According to HSE06, O8 Ta2 Zn3 [C2/c, monoclinic] has a calculated least direct gap of 5.46 eV and a calculated band gap with spin-orbit coupling of 5.46 eV. Measurements on it find a band gap of 4.5 eV (powder, UV-Vis diffuse reflectance).

At the HSE06 level, cubic BAs [F-43m, cubic] shows a calculated least direct gap of 4.11 eV and a calculated band gap with spin-orbit coupling of 1.75 eV. Measurements on it find a smallest direct gap of 4.12 eV (zinc blende, 300 K, spectroscopic ellipsometry) and a band gap of 1.82 eV (cubic (zinc blende), single crystal, 300 K, UV-visible absorption).